DFT results

tetragonal Al1 Cu1 Ge1 Se4 in I-4, tetragonal, +2% biaxial strain in the (100) plane, other dimensions held
functional: vdW-DF-C09
theoretical E_gap: 0.89 eV
experimental value: unstrained Al1 Cu1 Ge1 Se4 (tetragonal): band gap = 2.25 eV

orthorhombic Au1 Bi1 Cl4 in Cmmm, orthorhombic, at 6 GPa
functional: GW (G₀W₀@PBE)
theoretical E_gap: 1.84 eV

SnGeC14 in P-4m2
functional: PBE0@PBE
theoretical E_gap: 3.39 eV

orthorhombic O6 Pb2 Sn1 Zr1 in Pmm2, orthorhombic, +0.5% biaxial strain in the (001) plane
functional: DFT (PBE)
theoretical E_gap: 2.20 eV

α-Li3Sb, at 1.5 GPa
functional: GW (G₀W₀@PBE)
theoretical E_gap: 1.02 eV
experimental value: Li3Sb (α, Na3As type, P63/mmc) at ambient pressure: band gap = 1.0 eV (thermal gap, approximate)

Sr2Mn2O5 in Pbam, -0.75% biaxial strain in the (010) plane
functional: DFT (PBEsol)
remark: not the ground state
theoretical E_gap: 0.00 eV

cubic Cr1 Li3 S4 in P-43m, cubic
functional: DFT (LDA)
theoretical E_gap: 0.00 eV

monoclinic Nb2 P3 Ta1 in Cm, monoclinic, +4.5% shear strain between [001] and [010]
functional: DFT (PBEsol)
theoretical E_gap: 0.00 eV

tungstenite (WS2) in P63/mmc, hexagonal, +3% biaxial strain in the (0001) plane
functional: rVV10
theoretical E_gap: 0.57 eV
experimental value: unstrained WS2 (2H, P63/mmc): band gap = 1.35 eV (bulk)

monoclinic Ge1 O6 Si2 in C2, monoclinic, -0.75% uniaxial strain along [001]
functional: HSE06@PBE
theoretical E_gap: 6.50 eV

rhombohedral Ga1 In1 Sc2 Se6 in R3, rhombohedral
functional: GW (G₀W₀@PBE)
theoretical E_gap: 1.54 eV

orthorhombic Bi1 Ga2 N3 in Imm2, orthorhombic
functional: rVV10
remark: doubtful: so small a gap may close between the k-points
theoretical E_gap: 0.07 eV

cuprite-type Ag2O
functional: r2SCAN+D3(BJ)
theoretical E_gap: 0.24 eV
experimental value: optical gap = 1.34 eV (roughly, from a Tauc plot that assumes an indirect gap, at an unstated temperature, by diffuse reflectance, on a powder)

HfZrTi2O8 in C2/m
functional: HSEsol
theoretical E_gap: 3.70 eV

tetragonal ordered AlP0.5Sb0.5 in P-4m2, tetragonal
functional: r2SCAN+D3(BJ)
theoretical E_gap: 0.96 eV

orthorhombic C1 Ge3 Nb2 Si2 in Fmm2, orthorhombic
functional: rev-vdW-DF2
theoretical E_gap: 0.00 eV

RbInS2 in I-42d, at 3 GPa
functional: HSE06@PBE
theoretical E_gap: 2.84 eV

rhombohedral Li2 Nb1 O6 Ta1 in R-3, rhombohedral, +2.4% biaxial strain in the (0001) plane, other dimensions held
functional: DFT (PBEsol)
theoretical E_gap: 2.72 eV

monoclinic Ge3 Pb1 Se4 in Cm, monoclinic, +1% biaxial strain in the (010) plane
functional: hybrid DFT (HSE06)
theoretical E_gap: 0.46 eV

orthorhombic Al5 As6 Ga1 in Pmm2, orthorhombic
functional: DFT (PBE)
theoretical E_gap: 1.44 eV

trigonal Ag2 Co1 Ge1 O4 in P-3m1, trigonal, +2% biaxial strain in the (10-10) plane, other dimensions held
functional: DFT (LDA)
theoretical E_gap: 0.00 eV

monoclinic As1 Cu1 Mn2 Se4 in Cm, monoclinic, -2% biaxial strain in the (001) plane
functional: DFT (PBEsol)
theoretical E_gap: 0.24 eV

trigonal Br6 Cd2 Mg1 in P-3m1, trigonal
functional: DFT (PBE)
theoretical E_gap: 1.99 eV

In2Al2As2SbP in P1, P1 order with 56% unlike pairs
functional: HSE06@PBE
theoretical E_gap: 0.90 eV

orthorhombic Cu2 Te1 in Imm2, orthorhombic
functional: DFT (LDA)
theoretical E_gap: 0.00 eV
experimental value: Cu2 Te1 (hexagonal): band gap = 1.1 eV (300 K, direct, uncertain)

monoclinic Cd1 O3 Zn2 in Cm, monoclinic
functional: PBEsol+D3(BJ)
theoretical E_gap: 0.18 eV

trigonal In3 O6 Sc1 in P-3m1, trigonal, -0.8% uniaxial strain along [11-20]
functional: DFT (PBE)
theoretical E_gap: 1.11 eV

tetragonal Hf2 N5 Si3 in I4/mmm, tetragonal
functional: rSCAN
theoretical E_gap: 0.00 eV

monoclinic Al1 Cu2 In1 O4 in C2/m, monoclinic
functional: DFT (PBEsol)
theoretical E_gap: 0.92 eV

ScGaO3 in Pm-3m
functional: PBE0
theoretical E_gap: 3.45 eV

rhombohedral BiAlO3 in R3c
functional: HSE06@PBE
theoretical E_gap: 4.21 eV

rhombohedral Ga1 In1 O6 Sc2 in R3, rhombohedral, -1.5% uniaxial strain along [1-100]
functional: DFT (PBEsol)
theoretical E_gap: 3.27 eV